{"compound": "LiHgPO₄", "space_group": "No. 113", "method": "r2SCAN", "mean atomic volume [A^3/atom]": 12.2, "observed": "volume = 12.14 Å³/atom (293 K, diffraction)"}